{"compound": "Sr2Pd5Au12", "space_group": "R-3m, #166", "method": "r²SCAN", "B0 [GPa]": 123}
{"compound": "Rb3PuO4(OH)2·H2O", "space_group": "P2_1/c, #14", "method": "r2SCAN+U", "volume per atom [Å^3/atom]": 14.5}
{"compound": "Lu3Ru", "space_group": "Pnma", "method": "r²SCAN", "distance between the nearest lutetium and ruthenium atoms [angstrom]": 2.66}
{"compound": "Ta2VPtN", "space_group": "P4/mmm", "method": "r²SCAN", "density of states at the Fermi level [per eV per atom]": 0.52}
{"compound": "Bi25FeO40", "space_group": "P23, #195", "method": "HSE06", "theoretical electronic band gap [eV]": 2.23}
{"compound": "Sc2InIrO8", "space_group": "Cmmm, #65", "method": "r²SCAN", "unsigned quadrupole coupling constant (QCC) of In [MHz]": 425, "highest ν_NQR(In) [MHz]": 68.6}
{"compound": "BaAg3Sn", "space_group": "Imma", "method": "r²SCAN", "Bader volume averaged over Ba sites [Å^3]": 30.6, "Bader volume averaged over Ag sites [Å^3]": 24.8, "Bader volume averaged over Sn sites [Å^3]": 31.8}
{"compound": "ScPO4", "space_group": "P63mc", "method": "HSE06", "theoretical electronic band gap [eV]": 6.72, "experimental value": "ScPO4 (I41/amd): optical gap 7.0 eV (single crystal, excitonic)"}
{"compound": "Ba2UMoO6", "space_group": "Fm-3m, #225", "method": "r2SCAN+U", "Mo 4d orbital occupancy per atom": 4.0, "centre of gravity of the occupied Mo 4d states with respect to the top of the valence band [eV]": -3.05, "O 2p orbital occupancy per atom": 4.9, "centre of gravity of the occupied O 2p states with respect to the top of the valence band [eV]": -3.73}
{"compound": "Ca2AlSbO6", "space_group": "P21/c", "method": "r2SCAN + spin-orbit coupling", "spin-splitting energy ΔE (VB) [meV]": 0.00, "coefficient α of the SOC-induced valence-band spin splitting [eV Å]": 0.00, "conduction-band spin splitting [meV]": 0.00, "spin-splitting strength α in the conduction band [eV Å]": 0.00}
{"compound": "CrPd5As", "space_group": "P4/mmm, #123", "method": "r²SCAN", "Drude plasma frequency [eV]": 3.45, "rms electron group velocity at EF [×10⁵ m/s]": 3.74, "ρλ [×10⁻¹⁶ Ω m²]": 16.4, "lowest plasma frequency ωp [eV]": 3.37, "max. plasma freq. [eV]": 3.49, "product of bulk resistivity and mean free path (ρ0λ) along the optimal axis [×10⁻¹⁶ Ω m²]": 16.3}
{"compound": "SrAg2InF8", "space_group": "P-1, #2", "method": "r²SCAN", "magnetic polarization J [T]": 0.068}